Formula	Space group	System	Theory	Remark	Calculated band-gap energy [eV]	observed
Al2TaC2	Immm	external pressure of 4.5 GPa	HSE	-	0.00	-
Ge3Bi2Se6	R3m	-	rev-vdW-DF2	-	0.00	-
ilmenite-type zinc tin trioxide	R-3	-	HSE	-	3.37	optical gap 3.7 eV (at an unstated temperature, by optical absorption)
Zr2TaC2	C2/c	-	GGA-PBEsol	-	0.00	-
RaMoF6	R-3m	+2% biaxial strain in the (11-20) plane, other dimensions held	r2SCANh	-	1.67	-
Sc4FePd	P4/mmm	using the Sc4FeCo cell parameters	LDA	-	0.00	-
Cr2TaHfC4	P2/m	-	r2SCAN+rVV10	not the ground state	0.00	-
MnCoGe	I4mm	-	HISS	doubtful: it relaxed to a cell whose proportions differ from the given one's by over 8%	0.00	-